| compound | symmetry | system | functional | remark | result | expt. |
|---|---|---|---|---|---|---|
| Cd3BeSeTe3 | Amm2, orthorhombic | - | DFT-HSE06 | - | V/N 30 Å³ per atom | - |
| CaSrTi2O6 | I-42m | at 4 GPa | GW (G0W0 from PBEsol) | - | calculated direct band gap 3.981 eV | - |
| Ge5Si4C | Imm2, orthorhombic | - | DFT-PBEsol | - | formation energy from the elements 0.2 eV atom⁻¹ | - |
| Ag2Bi2ZrO4Se2 | I4/mmm | +1.5% biaxial strain in the (001) plane, other dimensions held | mBJ | - | calculated direct band gap 1.686 eV | - |
| strontium copper tungsten oxide Sr2CuWO6 | C2/m, monoclinic | - | mBEEF | - | magnetic moment 0.1 μ_B/atom | - |
| Co-Ag-Cu compound Co3AgCu4 | Pmm2, orthorhombic | - | DFT-PBEsol | - | V/N 12 Å³ per atom | - |
| rock-salt CdS | - | - | DFT-r2SCAN | - | V/N 20 Å³ per atom | CdS (F-43m): volume = 24.81 Å³/atom (diffraction) |
| Fe2As2N3Br3 | P1, triclinic | - | MS0 | - | calculated band gap 0.6 eV | - |
| AgCuSb2N4 | I-4, tetragonal | - | DFT-r2SCAN | - | V/N 14 Å³ per atom | - |
| B6As5Sb | Pm | -1% biaxial strain in the (100) plane | DFT-HSE06 | - | unit-cell edge length a 5.964 Å; lattice constant b 3.393 Å; lattice parameter c 8.317 Å; mass per unit volume 5.537 g cm⁻³; average nearest-neighbour interatomic distance 2.059 Å; d_min(As–first shell) 2.025 Å | - |
| Pd4Te3SeI8 | Cm, monoclinic | - | DFT (LDA) | doubtful: it includes the strain energy of another functional's geometry | formation energy from the elements -0.6 eV atom⁻¹ | - |
| Ru-Co compound RuCo7 | P-6m2, hexagonal | - | HISS | - | density of electronic states g(E) within roughly 0.2 eV on either side of the Fermi level 0.203 states/eV per atom; electron spin polarization in an energy window around EF -17.55 %; maximum local spin moment 2.138 μ_B | - |
| Al5Sb3Te3 | Pmm2 | - | DFT-HSE06 | - | calculated band gap 1.5 eV | - |
| cubic KCdF3 | Pm-3m | on the lattice of RbCdF3 | DFT-HSE06 | - | calculated band gap 5.1 eV | - |
| CaNi3Sn4O12 | Im-3 | - | DFT-r2SCAN | - | magnetic moment 0.3 μ_B/atom | - |
| NbHfS3Te | P3m1, trigonal | - | DFT-r2SCAN | doubtful | density of electronic states g(E) within roughly 0.2 eV on either side of the Fermi level 0.497 states/eV per atom | - |
| CaGeTe2 | Imma, orthorhombic | - | DFT (LDA) | doubtful: it includes the strain energy of another functional's geometry | formation energy from the elements -0.9 eV atom⁻¹ | - |
| Ba4O2TeSe | Amm2, orthorhombic | - | MACE-MPA-0 (machine-learned potential) | without LO-TO splitting | highest-frequency Γ mode without LO–TO splitting 333 cm^-1 | - |
| Sr-Ag-Hg-Bi compound Sr2AgHgBi2 | P3m1, trigonal | +0.75% biaxial strain in the (0001) plane | DFT-r2SCAN | - | V/N 32 Å³ per atom | - |
| ordered CdTe0.75Se0.25 | P-43m, cubic | -1.6% biaxial strain in the (001) plane | PET-MAD-S 1.6 (machine-learned potential) | - | V/N 33 Å³ per atom | - |
| Ga6Te2Se3S | P3m1 | - | r2SCAN+D3(BJ) | - | V/N 26 Å³ per atom | - |
| Hf-Ir-Co compound Hf5Ir4Co | P4/mmm, tetragonal | - | DFT-HSE06 | not the ground state | formation energy from the elements -0.9 eV atom⁻¹ | - |
| SnMo2S3Se3 | P3m1, trigonal | - | LAK | doubtful: it includes the strain energy of another functional's geometry | formation energy from the elements -0.4 eV atom⁻¹ | - |
| calcium zinc tungsten oxide Ca2ZnWO6 | R3, rhombohedral | - | DFT-HSE06 | - | calculated direct band gap 4.887 eV | - |
| lanthanum zirconium nitride LaZrN2 | R-3m, rhombohedral | - | DFT-HSE06 | doubtful: it includes the strain energy of another functional's geometry | formation energy from the elements -1.7 eV atom⁻¹ | - |
| C2H4N2Te2 | P21/c, monoclinic | - | HISS+SOC | - | CBM effective mass 0.99 m_0 | - |
| Hf-Cr-Sn compound Hf6CrSn2 | P-62m, hexagonal | +1.2% biaxial strain in the (10-10) plane | DFT-PBEsol | - | R at 589 nm 51.50 %; n(589 nm) 3.456; k at 589 nm 2.940; n(193 nm) 1.776; k at 193 nm 2.252 | - |
| Zr-Pd compound Zr9Pd11 | I4/m, tetragonal | at 4 GPa | DFT-r2SCAN | - | density of electronic states g(E) within roughly 0.4 eV on either side of the Fermi level 0.769 states/eV per atom | - |
| C20H8S2 | P21/c, monoclinic | - | r2SCAN+D3(BJ) | - | CBM effective mass 7.57 m_0 | - |
| strontium yttrium gold sulfide SrYAuS3 | P21/m, monoclinic | - | evGW0@r2SCAN | - | calculated direct band gap 1.125 eV | - |
| chromium tin oxide CrSn2O6 | P42/mnm, tetragonal | - | PET-OMat-S (machine-learned potential) | - | V/N 12 Å³ per atom | - |
| Sr2HfO4 | I4/mmm | at 15 GPa | DFT-r2SCAN | - | calculated direct band gap 4.418 eV | - |